Calculated properties

formula  symmetry  system  method  result  expt.
tetragonal ZnIn2Se4 (zinc indium selenide)  I-4, no. 82  Cd_{In} (site 1 of 2), doped with 10% cadmium and biaxially strained by +0.75% in the (001) plane  DFT (PBEsol)  calculated widest gap near the Fermi level 0.954 eV; calculated gap between filled and empty levels 0.000 eV  undoped ZnIn2Se4 (defect chalcopyrite, I-4): band gap 1.82 eV (298 K)
Bi2Sb2Se3Te3  Pm  -  PET-MAD-S 1.6+D3(BJ) (machine-learned potential)  bulk modulus 34 GPa  -
trigonal Sn2MgBr6 (10-10)  P-31m, no. 162  12.3 Å thick layer  HSE06 hybrid DFT  calculated band gap 2.89 eV  -
monoclinic BiCdO2Br  P21/m, no. 11  -  MACE-MPA-0+D3(BJ) (machine-learned potential)  energy of formation -1.36 eV per atom  -
CoAuSi2  Pmn21  (010) surface, 16.4 Å film  DFT (PBE)  density of states within about 0.2 eV of the Fermi level 0.374 states/eV per atom  -
WC-type niobium mononitride (11-20)  -  8.9 Å thick layer  DFT (PBE)  work function 4.09 eV  NbN (phase not stated): work function 3.92 eV
orthorhombic Nb6BC3  Amm2, no. 38  -  DFT (PBEsol)  energy of formation -0.36 eV per atom  -
ZnO (zinc(II) oxide)  -  -  DFT-LDA  volume 11.5 Å³ per atom  volume 11.90 Å³/atom (293 K, diffraction)